| compound | space group | case | functional | result | expt. |
|---|---|---|---|---|---|
| Fe3In2 | R-3m | under biaxial strain of +1% in the (0001) plane | PET-OMat-S (machine-learned potential) | cell volume per atom 16.3 Å³ per atom | - |
| fluorite-type MgF2 | - | - | PBEsol+D3(BJ) | calculated smallest valence-to-conduction band gap at the same k-point 6.913 eV | MgF2 (P42/mnm): band gap = 12.4 eV (reflectance) |